{"compound": "silver orthovanadate", "space_group": "#114", "method": "r2SCAN", "cell volume per atom [Å3/atom]": 14.2, "lab value": "Ag3VO4 (C2/c): volume = 14.58 Å³/atom (100 K, diffraction)"}